{"compound": "C6HfSi4Zr", "space_group": "Cm, No. 8", "method": "DFT (r2SCAN)", "lattice constant a [Å]": 5.579, "lattice constant b [Å]": 9.895, "lattice constant c [Å]": 5.578, "density [g/cm³]": 5.204, "mean distance to the nearest neighbour [Å]": 1.929, "β of the conventional cell [°]": 109.8}
{"compound": "Sr2MnO2Cl2", "space_group": "I4/mmm", "system": "+1.6% uniaxial strain along [001]", "method": "DFT (r2SCAN)", "lattice constant a [Å]": 4.144, "lattice constant c [Å]": 15.38, "density [g/cm³]": 4.190, "mean distance to the nearest neighbour [Å]": 2.440, "shortest distance from Mn to its first shell of neighbours [Å]": 2.072, "longest distance from Mn to its first shell of neighbours [Å]": 2.072, "lab value": "unstrained Sr2MnO2Cl2 (I4/mmm): a = 4.097, c = 14.994 Å (295 K, synchrotron powder XRD)"}
{"compound": "titanium mercury chloride (Ti2HgCl4)", "space_group": "C2/m, No. 12", "system": "pressure: 1.5 GPa", "method": "r²SCAN+D3(BJ)", "lattice constant a [Å]": 17.26, "lattice constant b [Å]": 3.183, "lattice constant c [Å]": 5.773, "density [g/cm³]": 4.591, "mean distance to the nearest neighbour [Å]": 2.547, "shortest distance from Ti to its first shell of neighbours [Å]": 2.429}
{"compound": "monoclinic indium germanate", "method": "DFT (r2SCAN)", "lattice constant a [Å]": 6.700, "lattice constant b [Å]": 8.825, "lattice constant c [Å]": 4.944, "density [g/cm³]": 5.665, "mean distance to the nearest neighbour [Å]": 1.814, "β of the conventional cell [°]": 102.5, "lab value": "a = 6.647, b = 8.773, c = 4.918 Å (300 K, X-ray diffraction, on the paper's own axes)"}
{"compound": "PbBiVO5", "space_group": "P-1", "system": "-0.5% uniaxial strain along [001]", "method": "DFT (r2SCAN)", "remark": "doubtful: two programs disagree under PBEsol", "lattice constant a [Å]": 5.909, "lab value": "PbBiVO5 (P-1): a = 5.609, b = 7.111, c = 7.298 Å (298 K, X-ray and neutron diffraction, on the paper's own axes)"}
{"compound": "ThSi2-type yttrium disilicide", "space_group": "I41/amd, No. 141", "system": "biaxially strained by +3% in the (110) plane", "method": "DFT (r2SCAN)", "lattice constant a [Å]": 4.002, "lattice constant c [Å]": 14.99, "density [g/cm³]": 4.018, "mean distance to the nearest neighbour [Å]": 2.597, "shortest distance from Y to its first shell of neighbours [Å]": 3.022, "longest distance from Y to its first shell of neighbours [Å]": 3.219, "lab value": "unstrained YSi2 (alpha-ThSi2 type, I41/amd): a = 4.04, c = 13.42 Å; unstrained YSi2 (tetragonal, I41/amd): density = 4.39 g/cm³ (theoretical density)"}
{"compound": "rubidium hexachlorotitanate (Rb2TiCl6)", "space_group": "P-3m1, No. 164", "method": "DFT (r2SCAN)", "lattice constant a [Å]": 6.978, "lattice constant c [Å]": 5.858, "density [g/cm³]": 2.900, "mean distance to the nearest neighbour [Å]": 2.605, "lab value": "Rb2TiCl6 (Fm-3m): density = 2.92 g/cm³ (298 K)"}
{"compound": "Al3As2B2P3", "space_group": "R3m, No. 160", "method": "hybrid DFT (HSE06)", "lattice constant a [Å]": 3.659, "lattice constant c [Å]": 45.83, "density [g/cm³]": 3.238, "mean distance to the nearest neighbour [Å]": 2.180, "shortest distance from As to its first shell of neighbours [Å]": 2.075, "longest distance from As to its first shell of neighbours [Å]": 2.467}
{"compound": "Al3GaN2P2", "space_group": "P3m1, No. 156", "method": "DFT (r2SCAN)", "lattice constant a [Å]": 3.503, "lattice constant c [Å]": 11.54, "density [g/cm³]": 3.259, "mean distance to the nearest neighbour [Å]": 2.063, "shortest distance from Ga to its first shell of neighbours [Å]": 1.937, "longest distance from Ga to its first shell of neighbours [Å]": 2.092}
{"compound": "cerium copper germanide (CeCuGe)", "space_group": "P63/mmc, No. 194", "system": "biaxially strained by -1.6% in the (0001) plane", "method": "DFT (PBEsol)", "lattice constant a [Å]": 4.133, "lattice constant c [Å]": 7.911, "density [g/cm³]": 7.842, "mean distance to the nearest neighbour [Å]": 2.624, "shortest distance from Ce to its first shell of neighbours [Å]": 3.099, "longest distance from Ce to its first shell of neighbours [Å]": 3.099, "lab value": "unstrained CeCuGe (P63/mmc): a = 4.291, c = 7.889 Å (diffraction)"}
{"compound": "barium magnesium copper phosphide (BaMgCu2P2)", "space_group": "P-3m1, No. 164", "system": "biaxially strained by -1% in the (11-20) plane", "method": "DFT (r2SCAN)", "lattice constant a [Å]": 4.040, "lattice constant c [Å]": 7.772, "density [g/cm³]": 5.259, "mean distance to the nearest neighbour [Å]": 2.551, "shortest distance from Cu to its first shell of neighbours [Å]": 2.345, "longest distance from Cu to its first shell of neighbours [Å]": 2.364}
{"compound": "K2SSe5Sn2", "space_group": "P1, No. 1", "method": "DFT (r2SCAN)", "lattice constant a [Å]": 6.964, "lattice constant b [Å]": 7.033, "lattice constant c [Å]": 8.023, "density [g/cm³]": 3.909, "mean distance to the nearest neighbour [Å]": 2.650}
{"compound": "K2TlVSe4", "space_group": "I-42m", "system": "-2% uniaxial strain along [001]", "method": "hybrid DFT (HSE06)", "lattice constant a [Å]": 8.039, "lattice constant c [Å]": 7.641, "density [g/cm³]": 4.368, "mean distance to the nearest neighbour [Å]": 2.631, "shortest distance from K to its first shell of neighbours [Å]": 3.310, "longest distance from K to its first shell of neighbours [Å]": 3.310}
{"compound": "intermetallic TiRhNi2", "space_group": "I4/mmm, No. 139", "system": "pressure: 4.5 GPa", "method": "DFT (r2SCAN)", "lattice constant a [Å]": 3.588, "lattice constant c [Å]": 7.556, "density [g/cm³]": 9.156, "mean distance to the nearest neighbour [Å]": 2.537, "mean distance from the Ni site to its 12 nearest neighbours [Å]": 2.582}
{"compound": "LaCr2Si2C", "space_group": "P4/mmm", "method": "DFT (r2SCAN)", "lattice constant a [Å]": 4.001, "lattice constant c [Å]": 5.433, "density [g/cm³]": 5.939, "mean distance to the nearest neighbour [Å]": 2.269, "shortest distance from Si to its first shell of neighbours [Å]": 2.449, "longest distance from Si to its first shell of neighbours [Å]": 3.162, "lab value": "a = 4.063, c = 5.43 Å (polycrystal, powder XRD)"}
{"compound": "BaSrCuO2Se", "space_group": "I4/mmm", "system": "+0.5% biaxial strain in the (001) plane", "method": "DFT (r2SCAN)", "lattice constant a [Å]": 5.643, "lattice constant c [Å]": 14.44, "density [g/cm³]": 5.769, "mean distance to the nearest neighbour [Å]": 2.439, "shortest distance from Ba to its first shell of neighbours [Å]": 2.715, "longest distance from Ba to its first shell of neighbours [Å]": 2.715}